Computed values

Experimentally, CuCrO2 (R-3m) has an ordered moment of 2.8 μB (for Cr, give or take 0.2, the largest moment of an elliptical helix, at 5 K, by neutron diffraction, on a single crystal). With TM, we obtain for CuCrO2 (space group P63/mmc) (+0.75% biaxial strain in the (0001) plane) a largest local magnetic moment (spin contribution) of 2.824 μ_B.
With HSE06, we obtain for CrBaS2O8 (space group R-3, no. 148) a largest local magnetic moment (spin contribution) of 3.706 μ_B.